Simulation summary

[DFT (PBE)] Bi4SSe5, free-standing 2D crystal (remark: doubtful): EA = 4.96 eV
[PET-OMAD-S (machine-learned potential)] C40 vanadium disilicide: average volume per atom = 12.4 Å^3/atom; vs measured: volume = 12.82 Å³/atom (diffraction)